DFT results

Within r2SCAN, Co2Ni (Pnma) is found to have a formation energy of 0.00 eV/atom.

FeBe3 (Pm-3m) was studied in r2SCAN, where its formation energy equals -0.16 eV/atom.

Within HSE06, RbAlH2 (Cmcm) is found to have a formation energy of -0.21 eV/atom.

KMg2PCl2 (P-3m1) was studied in r2SCAN+rVV10, where its volume equals 25.7 Å³/atom.

TmSI (Pmmn) was studied in PBE, where its density equals 4.83 g/cm³ and its energy above competing phases equals -30 meV/atom.

Within r2SCAN+rVV10, EuCdSn (P-62m) is found to have a formation energy of -0.64 eV/atom.

Within HSE06, RbXeF5 (Cmc2_1) is found to have a theoretical least direct gap of 5.32 eV.

Within r2SCAN, Ag2Re4O13 (I4/mmm) is found to have a formation energy of -1.43 eV/atom.

Within r2SCAN, Li4Zn2GeSi (P-6m2) is found to have a formation energy of -0.35 eV/atom.

KAuO2 (Pmmm) was studied in r2SCAN+rVV10, where its magnetic moment equals 0.00 μB/atom.

NiPtSi (P-62m) was studied in r2SCAN, where its shear modulus equals 68.1 GPa and its Young's modulus equals 186 GPa.

CsCuZrSe3 (Cmcm) was studied in HSE06, where its volume equals 27.2 Å³/atom. In experiments on it, the volume is 26.32 Å³/atom (153 K, diffraction).

CrVCl6 (R-3) was studied in PBE, where its formation energy equals -1.12 eV/atom.

Ca4MnO5 (R-3m) was studied in r2SCAN, where its volume equals 13.1 Å³/atom.

CsNbBr6 (R-3m) was studied in HSEsol, where its magnetic moment equals 0.00 μB/atom.

Li5Mn4O10 (P1) was studied in r2SCAN, where its formation energy equals -2.20 eV/atom.

CaCu2O4 (P-1) was studied in r2SCAN, where its formation energy equals -1.41 eV/atom.

Within r2SCAN, Ba2Rh4As3P (P4mm) is found to have a formation energy of -0.98 eV/atom.

Within r2SCAN+rVV10, P2O5 (P2_1) is found to have a magnetic moment of 0.00 μB/atom.

AgMoO2F4 (P-1) was studied in r2SCAN+U, where its volume equals 14.6 Å³/atom.

UPt2Cd2 (I4/mmm) was studied in r2SCAN, where its density equals 14.38 g/cm³, its energy above competing phases equals 78 meV/atom, its cohesive energy equals 4.31 eV/atom and its states at Fermi level equals 0.72 per eV per atom.

Within r2SCAN, VCrBC (Cmcm) is found to have a magnetic moment of 0.00 μB/atom.

Within r2SCAN+rVV10, KNbO2S (P4mm) is found to have a density of 3.60 g/cm³ and a cohesive energy of 5.53 eV/atom.

Within r2SCAN, FeAsSe (P21/c) is found to have a theoretical band gap of 0.56 eV. In experiments on it, the band gap is 0.6 eV (arsenopyrite type, ceramic, thermal gap, from resistivity at 600-900 K, resistivity vs temperature).